Calculated properties

CaZnAsF in P4/nmm, tetragonal was studied in r²SCAN, where its average volume per atom equals 17.3 Å^3/atom.
Within r²SCAN, triclinic CaGe₂O₅ is found to have an average volume per atom of 11.4 Å^3/atom. When CaGe2O5 (P-1) is measured, the volume is 11.35 Å³/atom (diffraction).
Within r²SCAN, Cs₃Na₂Ti₈O₁₈ in Cm, monoclinic is found to have an average volume per atom of 14.7 Å^3/atom.
CaO in P4/mmm, tetragonal was studied in r²SCAN, where its average volume per atom equals 14.6 Å^3/atom. As measured, CaO (Fm-3m) has a volume of 13.94 Å³/atom (298 K, diffraction).
Within r2SCAN+rVV10, RuSi2 in Cmce is found to have an average volume per atom of 13.9 Å^3/atom.
Within HSE, ordered Ge₀.₁Si₀.₉ in I4̄, tetragonal is found to have an average volume per atom of 20.4 Å^3/atom.
Within r²SCAN, CoRu₃As₈ in P2/m, monoclinic is found to have an average volume per atom of 16.5 Å^3/atom.
Within HSE, YScTiO₅ in Pnma, orthorhombic is found to have an average volume per atom of 12.4 Å^3/atom.
MoTc₂B in Cmcm, orthorhombic was studied in r²SCAN, where its average volume per atom equals 12.3 Å^3/atom.
Within HSE, Zn₂Ta₂NF₁₁ in C2, monoclinic is found to have an average volume per atom of 15.7 Å^3/atom.
K3VO4 in P213 was studied in r2SCAN+U, where its average volume per atom equals 17.7 Å^3/atom. Experimentally, K3VO4 (I-42m) has a volume of 17.82 Å³/atom (diffraction).
Heusler Co₂FeGe was studied in r²SCAN, where its average volume per atom equals 11.6 Å^3/atom.
Bi₂Ga₄O₉ in Pbam, orthorhombic was studied in r2SCAN+rVV10, where its average volume per atom equals 12.8 Å^3/atom. In the lab, Bi2Ga4O9 (Pbam) shows a volume of 11.52 Å³/atom (293 K, diffraction).
Ba2CaWO6 in Fm-3m was studied in r²SCAN, where its average volume per atom equals 14.8 Å^3/atom. Experimentally, Ba2CaWO6 (I4/m) has a volume of 14.81 Å³/atom (diffraction).
Within r2SCAN+U+rVV10, Cr₄O₅F₂ in C2/c, monoclinic is found to have an average volume per atom of 10.4 Å^3/atom.
Within r2SCAN+U, Ni₅Mn₂O₈ in Immm, orthorhombic is found to have an average volume per atom of 9.9 Å^3/atom.
CaLuGaO₄ in Pnma, orthorhombic was studied in HSE, where its average volume per atom equals 13.7 Å^3/atom.
Within r²SCAN, Rh3Al2Sn in P4/mmm is found to have an average volume per atom of 14.4 Å^3/atom.
Within r2SCAN+rVV10, Rb₁₅Ag₈Tb₈CuCl₄₈ in Fmm2, orthorhombic is found to have an average volume per atom of 29.4 Å^3/atom.
Within r2SCAN+rVV10, Nb(S₂)(P₂S₆) in Cmce, orthorhombic is found to have an average volume per atom of 25.6 Å^3/atom. As measured, it has a volume of 25.61 Å³/atom (diffraction).
perovskite CaSnO₃ was studied in HSE, where its average volume per atom equals 12.3 Å^3/atom. Experimentally, it has a volume of 12.42 Å³/atom (diffraction).
Within r²SCAN, Ti₂CSe₂ in P3̄m1, trigonal is found to have an average volume per atom of 17.1 Å^3/atom.
BiScS₂ in C2/c, monoclinic was studied in r2SCAN+rVV10, where its average volume per atom equals 24.4 Å^3/atom.
Within r2SCAN+rVV10, BaLa₂Sn₂Se in Pmmn, orthorhombic is found to have an average volume per atom of 33.2 Å^3/atom.
LuBi3O6 in C222 was studied in r2SCAN+U, where its average volume per atom equals 16.7 Å^3/atom.
LiMgMnIn₁₂Al₂As₁₆ in Fmm2, orthorhombic was studied in r2SCAN+rVV10, where its average volume per atom equals 26.3 Å^3/atom.
Within r²SCAN, Li3InV2O8 in R3 is found to have an average volume per atom of 13.3 Å^3/atom.
Within r²SCAN, Ba₄IrO₆ in R3̄c, rhombohedral is found to have an average volume per atom of 17.4 Å^3/atom.
NiAl₂O₄ in P4₁22, tetragonal was studied in r2SCAN+U, where its average volume per atom equals 9.3 Å^3/atom.
Li2V7Si4S16 in P1 was studied in r2SCAN+rVV10, where its average volume per atom equals 18.0 Å^3/atom.
ZrCuGe2 in P4/nmm was studied in r²SCAN, where its average volume per atom equals 16.5 Å^3/atom.
Mn3Co8Si5 in Pm-3m was studied in r²SCAN, where its average volume per atom equals 10.8 Å^3/atom.